r2SCAN+rVV10 run on cubic Cs2CeI6 (Fm-3m, No. 225) finished: average volume per atom = 45.8 Å3/atom
r2SCAN+rVV10 run on MgZr2Te (Fm-3m) finished: average volume per atom = 21.9 Å3/atom
DFT-r2SCAN run on tetragonal LuIr2Si2 (P4/nmm, No. 129) finished: average volume per atom = 16.2 Å3/atom
DFT-r2SCAN run on Ac2HgCdIn2Ga4 (P-4m2) finished: average volume per atom = 24.2 Å3/atom
DFT-r2SCAN run on hexagonal BaPt (P63/mmc, No. 194) finished: average volume per atom = 38.3 Å3/atom
DFT-r2SCAN run on monoclinic HfZrO4 (P21, No. 4) finished: average volume per atom = 11.3 Å3/atom
DFT-r2SCAN run on K4LiNb3O10 (P63mc) finished: average volume per atom = 16.1 Å3/atom
DFT-r2SCAN run on trigonal BaInSnH (P3m1, No. 156) finished: average volume per atom = 26.9 Å3/atom
DFT-r2SCAN run on cubic ThB6 (Pm-3m, No. 221) finished: average volume per atom = 9.9 Å3/atom; vs measured: volume 9.80 Å³/atom (diffraction)
DFT-r2SCAN run on Mg2PdH6 (Fm-3m) finished: average volume per atom = 8.0 Å3/atom
r2SCAN+rVV10 run on orthorhombic RbKTe2 (Pmc21, No. 26) finished: average volume per atom = 36.8 Å3/atom
r2SCAN+rVV10 run on Cs2NiSb2 (Cmmm) finished: average volume per atom = 36.0 Å3/atom